DFT results

Crystal; Symmetry; Case; Functional; Remark; Polycrystalline P-wave velocity [km/s]; Polycrystalline shear wave velocity [km/s]; θD from the mean sound velocity [K]; experimental value
NbIrSi; F-43m, No. 216; -; HSE06 hybrid DFT; -; 5.953; 3.121; 403.8; -
LiIr2Si; Fm-3m, No. 225; -; SevenNet-0 (machine-learned potential); -; 4.712; 2.145; 311.7; -
K6OSeS; P3m1, No. 156; superlattice with 1/1 periodicity; GGA-PBEsol; -; 3.957; 2.288; 251.6; -
C15 ZrV2; Fd-3m, No. 227; -; PET-MAD-S 1.6 (machine-learned potential); -; 4.792; 2.163; 283.9; Debye temperature = 219 K (Laves phase, calorimetric)
zinc-blende CdSe; F-43m; -; CHGNet 0.3.0 (machine-learned potential); -; 3.586; 1.602; 173.4; "CdSe (P63mc): longitudinal speed of sound = 3.57 km/s (single crystal, low temperature, resonant Brillouin scattering), Debye temperature = 181 K; CdSe (hexagonal, class 6mm, P63mc): transverse speed of sound = 1540 m/s (piezoelectrically stiffened shear mode v4D)"
TaCoNiAl; P3m1, No. 156; superlattice with 3/3 periodicity; GGA-PBEsol; -; 5.451; 2.663; 380.2; -
ordered Zr0.5Ti0.5Co2; F-43m, No. 216; -; PET-OMat-S (machine-learned potential); -; 5.619; 3.081; 435.1; -
LaRuAl3; Pm-3m; -; MACE-MPA-0 (machine-learned potential); -; 5.720; 3.246; 387.5; -
ceria (CeO2); Fm-3m; -; PET-OMat-S (machine-learned potential); -; 6.187; 3.181; 444.4; longitudinal speed of sound = 6.357 km/s (cubic fluorite, ceramic, ultrasonic time of flight in Paris-Edinburgh press), transverse speed of sound = 3.39 km/s (cubic fluorite, ceramic, ultrasonic time of flight in Paris-Edinburgh press), Debye temperature = 455 K (polycrystal, calorimetric, T^3 term of the heat capacity below 10 K)
BaCo3Pb2; P6/mmm, No. 191; -; HSE06 hybrid DFT; doubtful: the cell isn't fully relaxed; 2.964; 1.304; 152.7; -
Co3Pt; I4/mmm, No. 139; -; GGA-PBEsol; -; 5.422; 2.874; 420.9; -
MoWFe2Pt4; P4/mmm, No. 123; superlattice with 1/1 periodicity; r2SCAN meta-GGA; -; 5.039; 2.792; 379.2; -